Computed values

crystal	space group	system	functional	remark	largest local magnetic moment (spin contribution) [μB]	experiment
VAl2O5	Cmcm	-	HSE	-	0.844	-
YAcNa2Se4	P2/m	neutral Se vacancy defect (next to 2 Ac, 3 Na and 1 Y), 32-atom cell	AK13	doubtful: the run may have ended in a false, metastable or unconverged electronic or spin state	0.004	-
MnTiO4	P21/c	-	r²SCAN+rVV10	-	2.545	-
delafossite FeCuO2	R-3m	-	HSE	-	4.210	ordered moment = 4.4 μB (for Fe, by neutron diffraction)
CuBaO6I	P312	-	PBEsol+U	-	0.884	-
GaCr3Mn2S8	R-3m	-	r²SCAN	-	4.265	-
PuCl3(0001) surface	P63/m	6.2 Å film	LDA+U	-	4.799	-
CoBaTe2O8	C2/m	-	mTASK	-	2.818	-